- WC-type MoN (space group P-6m2): MS0 volume per atom 10.1 Å³ per atom; vs experiment: MoN (P63mc): volume = 10.01 Å³/atom (diffraction)
- MgTi2Au3 (space group P4/mmm): EAM (force field) (remark: doubtful: it relaxed to a cell whose proportions differ from the given one's by over 8%) volume per atom 18.3 Å³ per atom
- Ga2B2As3Sb (space group R3m): DFT-PBEsol volume per atom 19.1 Å³ per atom
- Z phase (CrTaN): r2SCAN-L volume per atom 11.1 Å³ per atom
- monoclinic Al6PtCuRu4 (space group C2/m): MACE-MPA-0 (machine-learned potential) volume per atom 13.6 Å³ per atom
- tetragonal InNi6Ta (space group P4/mmm): r2SCAN+rVV10 volume per atom 12.1 Å³ per atom
- rhombohedral BiMg2SbO6 (space group R-3): DFT-PBEsol volume per atom 13.2 Å³ per atom
- triclinic Sn3In5Au2 (space group P1): DFT-PBEsol volume per atom 24.3 Å³ per atom
- tetragonal ordered Si0.25Ge0.75O2 (space group P-4), -2.4% biaxial strain in the (001) plane: MACE-MPA-0 (machine-learned potential) volume per atom 16.2 Å³ per atom
- orthorhombic AlNi4La (space group Cmmm): PET-OMat-S (machine-learned potential) volume per atom 14.9 Å³ per atom
- orthorhombic Ir2Ta (space group Cmcm): PET-OMat-S (machine-learned potential) volume per atom 15.6 Å³ per atom
- tetragonal NiZnHf (space group I4mm): AM05 volume per atom 14.7 Å³ per atom
- tetragonal ZnPb4S5 (space group I-4m2): SevenNet-0 (machine-learned potential) volume per atom 32.1 Å³ per atom
- rhombohedral ZnMg6O7 (space group R-3m): DFT-PBEsol volume per atom 9.4 Å³ per atom
- cubic calcium fluoride, +3% biaxial strain in the (110) plane: DFT (LDA) volume per atom 13.3 Å³ per atom; vs experiment: unstrained CaF2 (Fm-3m): volume = 13.59 Å³/atom (298 K, diffraction)
- cubic ZrNH (space group F-43m): SCAN volume per atom 10.4 Å³ per atom